First-principles data

- AlO4P (P-1): HSE computed band gap 7.52 eV; vs experimental value: AlO4P (phase not stated): optical gap = 8.1 eV
- Ba2Os2Cu4As3P2 (I4/mmm): r²SCAN shear modulus 37 GPa, Young's modulus 96 GPa
- CuTe4ThY (P2/m): HSE computed band gap 1.40 eV
- AuInO2 (R-3m): r2SCAN+rVV10 density 9.80 g/cm³, cohesive energy 4.24 eV/atom
- RbCu2PaS4 (C2/m): r²SCAN volume 24.3 Å³ per atom
- GaLuO6Sr3 (R-3c), (11-20)-oriented surface: r²SCAN surface energy 1.03 J/m²
- Tb7Cu3Te12 (P1): the study of doping limits (r2SCAN+rVV10, against HSE06's band edges) n-type doping limit below the conduction-band bottom 0.56 eV, p-type doping limit above the valence-band top 0.04 eV, lower doping limit 0.04 eV
- Ac2TeSe (R-3m): r2SCAN+rVV10, for its lowest face surface energy 0.64 J/m², work function 2.33 eV
- AlGeTi6 (P-6m2): r²SCAN density 4.95 g/cm³, energy above competing phases 34 meV/atom, cohesive energy 4.81 eV/atom, states at Fermi level 0.61 per eV per atom
- AsHf7O16 (P1): r²SCAN bulk modulus 201 GPa
- C6TiV5 (C2/m): r²SCAN magnetic moment 0.00 μB per atom
- BiAlTeO6 (P-31c): HSEsol formation energy -1.77 eV per atom
- Fe8O48SbY23 (P1): r2SCANh computed band gap 2.62 eV
- Ir2Sn4GeSi (P21): r²SCAN density 9.61 g/cm³, energy above competing phases 116 meV/atom, cohesive energy 4.66 eV/atom, states at Fermi level 0.32 per eV per atom
- GdLiMg10Se12 (P3m1): r²SCAN (remark: the magnetic order is undecided) magnetic moment 0.12 μB per atom
- BaBi2Mg2 (P3m1): r2SCAN+rVV10 volume 36.5 Å³ per atom; vs experimental value: BaBi2Mg2 (P-3m1): volume = 33.63 Å³/atom (diffraction)